Formula	Symmetry	System	Theory	Remark	Result	lab value
ordered SnW0.5Mo0.5S4	Pmm2, orthorhombic	[100] axis strained uniaxially by +3%	optB88-vdW	-	density of states N(E) averaged over approximately EF ± 0.4 eV 0.311 states/eV per atom	-
CaMgHf2P4	P4/mmm	-	MACE-MPA-0 (machine-learned potential)	-	bulk modulus 95 GPa	-
ordered AlP0.5As0.5	R3m, rhombohedral	-	PET-OMAD-S+D3(BJ) (machine-learned potential)	-	heat of formation -0.4 eV atom⁻¹	-
MnCd3SeTe3	Amm2, orthorhombic	at a pressure of 4 GPa	vdW-DF-cx	-	magnetic moment 0.6 μB per atom	-
PbSnNb2O6	P4/mmm, tetragonal	under biaxial strain of +2.4% in the (100) plane, other dimensions fixed	PBEsol	-	density of states N(E) averaged over approximately EF ± 0.2 eV 0.435 states/eV per atom; avg. in-plane stress (+ = tension) 9.745 GPa	-
NiCo2Ge2	P3m1, trigonal	-	PBEsol	doubtful: it includes the strain energy of another functional's geometry	heat of formation -0.2 eV atom⁻¹	-
ordered Cd0.25Hg0.25Zn0.5S	P3m1, trigonal	-1% (0001) biaxial strain	r2SCAN	-	effective mass of electrons 0.13 mₑ	-
ZnSiO3	Cm, monoclinic	under biaxial strain of +2% in the (001) plane, other dimensions fixed	PBEsol	-	average nearest-neighbor distance ⟨dNN⟩ 1.753 Å; shortest Zn nearest-neighbour distance 1.841 Å; maximum first-shell bond length around zinc 2.175 Å	-
simple cubic Bi	Pm-3m	-	PET-MAD-S 1.6 (machine-learned potential)	-	V/N 34 Å3/atom	Bi (R-3m): volume 34.99 Å³/atom (4 K, diffraction)
magnetite (Fe3O4)	-	at a pressure of 2 GPa	r2SCAN	-	magnetic moment 0.6 μB per atom	Fe3O4 (inverse spinel, Fd-3m) at ambient pressure: saturation moment per atom 0.586 μB (low temperature)
Ba2LaCu3O7	Pmmm, orthorhombic	[001] axis strained uniaxially by -1%	PBE	-	maximum first-shell bond length around copper 2.187 Å; mean transverse normal strain 0.223 %	-
anatase TiO2	-	under biaxial strain of -3% in the (110) plane, other dimensions fixed	RPBE	-	lowest zone-center optical phonon frequency (negative if imaginary) 126.7 cm⁻¹	-
CdHgPCl	Pmm2, orthorhombic	-	PBE+D3(BJ)	-	effective mass of electrons 0.17 mₑ	-
EuPbTi2O6	P4/mmm, tetragonal	-	revTPSS	-	magnetic moment 0.7 μB per atom	-
YSc4GaN6	Cm, monoclinic	at the lattice parameters of YSc4InN6	PBEsol	-	effective mass of electrons 0.28 mₑ	-
Ba4Y2ScAlSe10	Cm, monoclinic	-	PBEsol	-	effective mass of electrons 0.43 mₑ	-